DFT results

SiTe5Y5 in C2/m; rev-vdW-DF2 (remark: doubtful: it includes the strain energy of another functional's geometry); ΔH_f: -1.5 eV/atom
zirconium iron silicide Zr2Fe3Si in P6_3/mmc; HSE (remark: doubtful: it includes the strain energy of another functional's geometry); ΔH_f: -0.4 eV/atom
BiOS2Sb in Cmc2_1; r²SCAN; ΔH_f: -0.7 eV/atom
Ge2Si3Sn in I-4m2; DFT-LDA; ΔH_f: 0.1 eV/atom
As3Ga7InP5 in Cm; PBEsol+D3(BJ) (remark: doubtful: it includes the strain energy of another functional's geometry); ΔH_f: -0.3 eV/atom
tantalum niobium nickel silicide Ta3NbNi4Si4 in Pm; r²SCAN; ΔH_f: -0.7 eV/atom
Mg2MoWN4 in C2/m; r²SCAN; ΔH_f: -1.1 eV/atom
intermetallic Fe6Co in I4/mmm; PET-OMat-S (machine-learned potential); ΔH_f: 0.0 eV/atom
intermetallic Sr2Au3 in Cmcm; r²SCAN; ΔH_f: -0.8 eV/atom
palladium platinum nickel sulfide Pd2PtNiS8 in C2/m; rev-vdW-DF2; ΔH_f: -0.4 eV/atom
Ti6C5O in C2/m; GGA-PBEsol; ΔH_f: -1.3 eV/atom
Co7IrGe8 in R3; GGA-PBEsol; ΔH_f: -0.3 eV/atom
chalcopyrite CdSnP2 in I-42d; LAK; ΔH_f: -0.2 eV/atom [measured: formation enthalpy -89.8 kJ/mol]
GeO2 in C2/m; GGA-PBEsol; ΔH_f: -1.7 eV/atom [measured: GeO2 (phase not stated): formation enthalpy -128.6 kcal/mol, or -1.859 eV/atom (298 K)]
intermetallic CrAu8 in I4/mmm; HSE (remark: doubtful: it includes the strain energy of another functional's geometry); ΔH_f: -0.1 eV/atom
Ge2O8SiSn in P2/m; r²SCAN; ΔH_f: -2.0 eV/atom
zinc-blende AlAs in F-43m; TPSS; ΔH_f: -0.5 eV/atom [measured: formation enthalpy -120 kJ/mol, or -0.61 eV/atom (298 K, thermochemical tables)]
L21 AlCu2Mn; r²SCAN; ΔH_f: -0.2 eV/atom
Au3Sn2Bi in P21/m; r²SCAN+SOC (remark: doubtful: it includes the strain energy of another functional's geometry); ΔH_f: 0.0 eV/atom
ordered W1.5Mo1.5Al in R32; r²SCAN; ΔH_f: -0.2 eV/atom
Cd3PbS3Se in Cm; HSE; ΔH_f: -0.7 eV/atom
BaPbHgO2Br2 in Cm; MACE-MPA-0+D3(BJ) (machine-learned potential); ΔH_f: -1.7 eV/atom
Y5P4Sb in R-3m; r²SCAN; ΔH_f: -1.8 eV/atom
zirconium cobalt germanide Zr2CoGe in P2_1/m; PET-OMat-S (machine-learned potential); ΔH_f: -0.6 eV/atom
SSe2Zn3 in Cc; GGA-PBEsol; ΔH_f: -0.7 eV/atom
O2Te in Ima2; GGA-PBEsol; ΔH_f: -1.0 eV/atom [measured: O2Te (P41212): formation enthalpy -322.7 kJ/mol]
O4SeSr in Cmcm; MACE-MPA-0 (machine-learned potential); ΔH_f: -1.9 eV/atom [measured: O4SeSr (P21/c): formation enthalpy -1152.7 kJ/mol (single crystal, 298.15 K, derived via ionic enthalpies, possible systematic error, solution calorimetry and solubility)]
silver tin antimonide AgSn2Sb in R-3m; PET-OMat-S (machine-learned potential); ΔH_f: 0.1 eV/atom
niobium sulfide Nb3S4 in P6_3/m; GGA-PBEsol; ΔH_f: -1.3 eV/atom
silver telluride Ag3Te in Pm-3m; r²SCAN; ΔH_f: 0.0 eV/atom
intermetallic Pt5Cu6Zn in Immm; vdW-DF3-opt2 (remark: doubtful: it includes the strain energy of another functional's geometry); ΔH_f: -0.2 eV/atom
intermetallic TaNb2Mo3 in Cmm2; HSE (remark: doubtful: it includes the strain energy of another functional's geometry); ΔH_f: -0.1 eV/atom